Calculated properties

ε-GaSe by DD-r2SCANH with spin-orbit coupling → calculated VBM–CBM gap 2.18 eV [lab value: band gap 2.1 eV (layered bulk, photoluminescence)]
K3OBr (P63/mmc) by hybrid DFT (HSE06) → calculated VBM–CBM gap 1.90 eV
K1 Nb2 O5 (No. 119) by DFT-PBEsol → calculated VBM–CBM gap 0.00 eV
BeSc2S4 (Fd-3m) by hybrid DFT (HSE06) → calculated VBM–CBM gap 1.43 eV
F1 Lu1 O3 Te1 (No. 11) by hybrid DFT (HSE06) → calculated VBM–CBM gap 4.49 eV
NiGe2Se4 (P2/m) by hybrid DFT (HSE06) → calculated VBM–CBM gap 1.28 eV
Na2 Se2 Sr1 (No. 164) by DFT-PBEsol → calculated VBM–CBM gap 2.33 eV
Ga1 P1 by hybrid DFT (HSE06) → calculated VBM–CBM gap 2.28 eV [lab value: band gap 2.24 eV (sphalerite, 298 K)]
NbSbO4 (Pna21) by hybrid DFT (HSE06) → calculated VBM–CBM gap 3.73 eV [lab value: band gap 3.12 eV (powder)]
NaSc4Se5 (Immm) by r2SCAN+rVV10 → calculated VBM–CBM gap 0.00 eV
Sn1 Sr1 Tl2 (No. 123) by DFT (r2SCAN) → calculated VBM–CBM gap 0.00 eV
Cs1 Cu3 O2 (No. 164) by r2SCAN+rVV10 → calculated VBM–CBM gap 1.74 eV